DFT results

According to HSE06, W3C2 in R-3c has a calculated bandgap energy of 0.00 eV. According to PBEsol, Al3As2Sb in I-4m2 has a C13 of 48.95 GPa, a C33 of 95.62 GPa, a C44 of 44.81 GPa, a Hill-averaged Poisson ratio of 0.271, a Vickers hardness (empirical model) of 5.321 GPa and a polycrystalline longitudinal sound velocity of 5.343 km s⁻¹. According to PBEsol, ordered Zn0.5Hg0.5Te in P3m1 ((11-20)-plane biaxial strain: -1.5%) has a lowest optical-branch frequency at the BZ center (negative for an imaginary mode) of 16.44 cm^-1. According to PET-MAD-S 1.6 (machine-learned potential), Sc3Zn2Al in P-3m1 has a VRH shear modulus G of 44.73 GPa, a modulus of elasticity (Hill average) of 111.5 GPa, a C11 of 148.4 GPa, a C12 of 43.94 GPa, a C13 of 26.46 GPa and a C33 of 167.8 GPa. According to HSE12s, VNi in P21/m (-1.6% uniaxial strain along [010]) has a lowest optical-branch frequency at the BZ center (negative for an imaginary mode) of 119.2 cm^-1. At the r²SCAN level, ZrW2Si2 in P4/mbm shows a theoretical density of 10.94 g/cc, an average nearest-neighbor distance of 2.599 Å, a cell length a of 6.937 Å, a length of lattice vector c of 3.248 Å and an average W-site bond length (6 nearest neighbors) of 2.597 Å. At the CHGNet 0.3.0 (machine-learned potential) level, LiSnBr3 in P21/m (+2.25% shear strain between [100] and [010]) shows a strain energy per atom of 0.047 meV/atom and a τ_shear of 0.020 GPa. At the mTASK level, Rb2ThAu2Se4 in C2/m shows an effective mass of electrons of 0.61 m₀. According to r²SCAN, RuAl7 in P2/m has an average volume per atom of 15.2 Å³ per atom. At the PBEsol level, MgSnTe in F-43m shows a DOS near E_F (about ±0.2 eV) of 0.486 states/eV per atom, a ⟨v_F⟩ of 4.892 10⁵ m/s, a ħω_p (directional average) of 3.253 eV and a product of resistivity and electron mean free path, averaged over directions of 26.60 10⁻¹⁶ Ω m². At the PBEsol level, AcInSe2 in P21/m (on the lattice of AcInTe2) (remark: without LO-TO splitting) shows a highest-frequency Γ mode without LO–TO splitting of 152 cm^-1. According to SevenNet-l3i5 (machine-learned potential), MgSnHg2S4 in Cm has an average volume per atom of 24.4 Å³ per atom. According to HSE06+BSE, NaC2O2 in C2/m has a lowest direct exciton binding energy of 2.868 eV. At the HSE06 level, LaCoPoO6 in P312 ((0001) in-plane biaxial strain of +4.5%, no out-of-plane cell relaxation) shows a calculated minimum direct energy gap of 2.725 eV. According to optPBE-vdW, AgSn in P21/m has a DOS near E_F (about ±0.2 eV) of 0.396 states/eV per atom and a ⟨v_F⟩ of 9.020 10⁵ m/s. At the LDA level, ordered Mg0.5Cd0.5S in R3m (+1% strain applied along the [0001] axis) shows a strain energy per atom of 0.439 meV/atom and a uniaxial normal stress (compression negative) of 0.726 GPa. At the SevenNet-0 (machine-learned potential) level, Be4Te3O in P-43m shows a lowest optical-branch frequency at the BZ center (negative for an imaginary mode) of 89.41 cm^-1. At the HSE12s level, V5Pb in Cmmm (remark: without LO-TO splitting) shows a highest-frequency Γ mode without LO–TO splitting of 339 cm^-1. According to r²SCAN, In3PSb2 in P3m1 has an average volume per atom of 31.9 Å³ per atom. According to r2SCAN+D3(BJ), BaSr4O5 in C2/m has a relative permittivity ε_r (electronic contribution, averaged over directions) of 3.610 and an isotropically averaged refractive index n(λ → ∞) of 1.900. At the MACE-MPA-0 (machine-learned potential) level, BaSrCa2P2O in I4mm (-1% strain applied along the [001] axis) shows an average volume per atom of 24.8 Å³ per atom. According to PBEsol, Cs3RbK2Au3Cl3 in Cm has a calculated bandgap energy of 2.75 eV. When AlN (F-43m) is measured, the highest zone-centre phonon is 646 cm⁻¹ (film, infrared spectroscopic ellipsometry). According to r²SCAN, AlN in R3m (at p = 7.5 GPa) (remark: without LO-TO splitting) has a highest-frequency Γ mode without LO–TO splitting of 906 cm^-1. According to PET-OMat-S+D3(BJ) (machine-learned potential), zinc-blende BeS in F-43m (-1% uniaxial strain along [110]) has a strain energy per atom of 0.798 meV/atom and a uniaxial normal stress (compression negative) of -1.814 GPa. According to Stillinger-Weber (force field), Zn7Se2Te5 in R3m has a VRH shear modulus G of 26.86 GPa, a modulus of elasticity (Hill average) of 71.01 GPa, a C11 of 108.0 GPa, a C12 of 51.44 GPa, a C13 of 44.03 GPa and a C33 of 104.0 GPa. At the r²SCAN level, Sc4MoAl3 in I4/mmm shows an average volume per atom of 19.1 Å³ per atom. According to PBEsol, Sr2PtAl in Amm2 has a theoretical density of 5.711 g/cc, an average nearest-neighbor distance of 2.853 Å, a cell length a of 4.313 Å, a b-axis lattice constant of 4.704 Å, a length of lattice vector c of 11.39 Å and an average Sr-site bond length (7 nearest neighbors) of 3.343 Å. According to r²SCAN, TiAlH6 in R-3 (using the CrAlH6 cell parameters) (remark: doubtful: the run may have ended in a false, metastable or unconverged electronic or spin state; without LO-TO splitting) has a highest-frequency Γ mode without LO–TO splitting of 2189 cm^-1. At the mBJ level, Ba2ZrSnN4 in I-4 shows a hole effective mass (harmonic mean over directions) of 1.104 m₀. At the SevenNet-l3i5 (machine-learned potential) level, Mg4ZnS5 in R3m (remark: without LO-TO splitting) shows a highest-frequency Γ mode without LO–TO splitting of 401 cm^-1. At the HSE06 level, ordered Ta0.5Nb0.5N in Amm2 shows an average volume per atom of 10.5 Å³ per atom. At the SOGGA level, TaAl4 in I4/m shows a calculated bandgap energy of 0.00 eV.